SevenNet-0 (machine-learned potential) gives the Ti-Pb-Sn compound Ti₄PbSn (P6̄m2) a shear modulus (Hill average) of 22.36 GPa, a Young's modulus (Hill average) of 62.64 GPa, an elastic constant C11 of 153.2 GPa, an elastic constant C12 of 110.0 GPa, an elastic constant C13 of 60.00 GPa and an elastic constant C33 of 180.9 GPa.
MACE-MPA-0 (machine-learned potential) gives the palladium bismuth telluride Pd₂BiTe (P6̄m2) a shear modulus (Hill average) of 22.78 GPa, a Young's modulus (Hill average) of 62.54 GPa, an elastic constant C11 of 110.0 GPa, an elastic constant C12 of 74.39 GPa, an elastic constant C13 of 60.74 GPa and an elastic constant C33 of 124.2 GPa.
SevenNet-l3i5 (machine-learned potential) gives the cadmium zinc lead oxide CdZn₃PbO₆ (R3m) a shear modulus (Hill average) of 31.58 GPa, a Young's modulus (Hill average) of 87.09 GPa, an elastic constant C11 of 179.0 GPa, an elastic constant C12 of 107.1 GPa, an elastic constant C13 of 98.57 GPa and an elastic constant C33 of 131.4 GPa.
PBEsol gives the potassium lanthanum hafnium oxide KLaHf₂O₆ (P4/mmm) (on the lattice of KLaTi2O6) a shear modulus (Hill average) of 108.0 GPa, a Young's modulus (Hill average) of 290.9 GPa, an elastic constant C11 of 545.9 GPa, an elastic constant C12 of 156.3 GPa and an elastic constant C13 of 198.8 GPa.
r2SCAN predicts that the copper chloride CuCl (F4̄3m) (on the lattice of CuBr) has a shear modulus (Hill average) of 13.33 GPa, a Young's modulus (Hill average) of 33.98 GPa, an elastic constant C11 of 35.34 GPa, an elastic constant C12 of 20.02 GPa and an elastic constant C44 of 19.31 GPa. When unstrained CuCl (F-43m) is measured, the Young's modulus is 24.8 GPa, the C11 is 45.4 GPa (single crystal, 300 K) and the C12 is 36.3 GPa (single crystal, 300 K). When unstrained CuCl (nantokite, F-43m) is measured, the C44 is 13.6 GPa. When unstrained CuCl (zincblende, F-43m) is measured, the shear modulus is 8.78 GPa (Hill average from single-crystal stiffnesses, ultrasonic pulse).
MACE-MPA-0 (machine-learned potential) predicts that the lithium molybdenum fluoride Li₂MoF₆ (P312) has a shear modulus (Hill average) of 13.31 GPa, a Young's modulus (Hill average) of 34.87 GPa, an elastic constant C11 of 66.86 GPa, an elastic constant C12 of 29.44 GPa, an elastic constant C13 of 12.34 GPa and an elastic constant C33 of 44.19 GPa.
MACE-MPA-0 (machine-learned potential) predicts that the palladium selenide PdSe (P6₃/mmc) has a shear modulus (Hill average) of 7.38 GPa, a Young's modulus (Hill average) of 21.66 GPa, an elastic constant C11 of 124.2 GPa, an elastic constant C12 of 117.5 GPa, an elastic constant C13 of 94.03 GPa and an elastic constant C33 of 155.1 GPa.
EAM (force field) gives the Pd-Co-Pt compound PdCoPt₄ (Pmmm) a shear modulus (Hill average) of 70.46 GPa, a Young's modulus (Hill average) of 194.9 GPa, a Poisson's ratio (Hill average) of 0.383, a longitudinal speed of sound in a polycrystal of 4.497 km/s, a transverse speed of sound in a polycrystal of 1.957 km/s and an elastic Debye temperature of 271.6 K.